First-principles data

Ni3Cu5 [P4mm] by WC => density of states within about 0.2 eV of the Fermi level 0.917 states/eV per atom
Nb$_5$Ag$_3$ [C2/m] by WC => density of states within about 0.2 eV of the Fermi level 0.864 states/eV per atom
BaTiO3 [I4/m] by DFT-r2SCAN => formation energy -3.29 eV per atom [lab value: BaTiO3 (tetragonal, P4mm): formation enthalpy = -1641 kJ/mol]
BeHgZn3Te5 [Imm2, #44] by PET-OMAD-S (machine-learned potential) => bulk modulus 49 GPa
MoPt$_3$Cu$_2$ [P4/mmm], (001) in-plane biaxial strain of +1% by DFT-r2SCAN => strain normal to the (001) plane -1.387 %
NbFe2B4 [Immm] by DFT-r2SCAN => net magnetic moment 0.37 μB per atom
C$_6$H$_{14}$F$_2$N$_2$O$_{10}$Sn$_2$ [P$\bar{1}$], under 2 GPa pressure by rVV10 (remark: doubtful) => hole mass (harmonic mean over directions) 2.696 m_e
Na$_2$BeGeP$_2$ [P3m1] by DFT-PBEsol => elastic constant C13 12.71 GPa, elastic constant C33 64.30 GPa, elastic constant C44 8.62 GPa, median energy of the optical transitions 3.486 eV, Poisson's ratio (Hill average) 0.276
PtNi$_3$Ge$_2$ [P$\bar{6}$m2] by PET-OMat-S (machine-learned potential) => lowest optical phonon at the zone centre (negative if imaginary) -45.80 cm⁻¹
CaPt$_2$GeSi [P4/nmm] by DFT-r2SCAN => formation energy -0.93 eV per atom
CoAgSn$_2$ [P$\bar{3}$m1] by DFT (LDA) => density of states within about 0.2 eV of the Fermi level 0.671 states/eV per atom, mean Fermi velocity 5.300 10⁵ m/s
Te [P41] by PET-OMAD-S+D3(BJ) (machine-learned potential) (remark: doubtful: it relaxed to a cell whose proportions differ from the given one's by over 8%) => volume 28.4 Å³ per atom [lab value: Te (P3121): volume = 33.99 Å³/atom (diffraction)]
MgRu$_2$CoC [P4/mmm] by MS2 => volume 12.1 Å³ per atom
Co$_2$Ni$_3$Pd$_3$ [P2/m], +1% [010] uniaxial strain by SevenNet-l3i5 (machine-learned potential) => energy relative to the unstrained cell 0.609 meV/atom, uniaxial stress, positive in tension 1.501 GPa
ScZr$_4$TiSi$_4$ [P4/m] by DFT-PBEsol => lowest optical phonon at the zone centre (negative if imaginary) 128.6 cm⁻¹
AlIn$_2$N$_2$P [P3m1], +3.38% shear deformation between [11$\bar{2}$0] and [1$\bar{1}$00] by BLYP => density of states within about 0.2 eV of the Fermi level 0.101 states/eV per atom